First-principles data

Sr2TiSnO6 (P4/mmm), at 6 GPa | PBEsol | mean atomic volume: 12.2 Å^3/atom
Pt<sub>3</sub>PdGeSi<sub>3</sub> (Pm, no. 6), (100)-plane biaxial strain: +1.5% | PBEsol | mean atomic volume: 15.4 Å^3/atom
LiNbSO (Imm2, no. 44) | SevenNet-l3i5 (machine-learned potential) | mean atomic volume: 16.1 Å^3/atom
HfSSe (P2/m, no. 10), (100)-plane biaxial strain: -3% | PBE+D3(BJ) | mean atomic volume: 21.8 Å^3/atom
Pd<sub>2</sub>GeIn (C222, no. 21), at 7.5 gigapascals | r2SCAN | mean atomic volume: 16.4 Å^3/atom
Fe<sub>7</sub>CoPdNi<sub>5</sub> (P4mm, no. 99) | PBEsol | mean atomic volume: 11.1 Å^3/atom
InSb (Pa-3, no. 205) | r2SCAN | mean atomic volume: 32.1 Å^3/atom; vs experiment: InSb (F-43m): volume = 33.85 Å³/atom (diffraction)
ErGa<sub>3</sub> (Pm-3m, no. 221), at 5 gigapascals | PBEsol | mean atomic volume: 17.0 Å^3/atom; vs experiment: ErGa3 (Pm-3m) at ambient pressure: volume = 18.67 Å³/atom (diffraction)